Li2SrNb2O7 (I4/mmm): theory against experiment

Lattice constant a: calculated: GGA-PBE 3.979 Å; r²SCAN 3.961 Å; GGA-PBEsol 3.947 Å; HSE 3.937 Å | experiment: 3.958 Å (diffraction)
Lattice constant c: calculated: GGA-PBE 18.32 Å; r²SCAN 17.95 Å; HSE 18.16 Å; GGA-PBEsol 17.99 Å | experiment: 18.011 Å (diffraction)
Volume: calculated: GGA-PBEsol 11.68 Å³/atom; the RPA on the volume (on PBEsol's orbitals) 11.74 Å³/atom; r²SCAN 11.76 Å³/atom; MACE-MPA-0+D3(BJ) (machine-learned potential) 12.03 Å³/atom; SevenNet-0 (machine-learned potential) 12.39 Å³/atom; HSE 11.72 Å³/atom; r2SCAN+rVV10 11.6 Å³/atom; MACE-MPA-0 (machine-learned potential) 12.44 Å³/atom; GGA-PBE 12.08 Å³/atom; SevenNet-l3i5 (machine-learned potential) 12.38 Å³/atom; LDA 11.35 Å³/atom; PET-MAD-S 1.6 (machine-learned potential) 11.71 Å³/atom; PET-OMat-S (machine-learned potential) 12.33 Å³/atom; SCAN 11.98 Å³/atom | experiment: 11.76 Å³/atom (diffraction)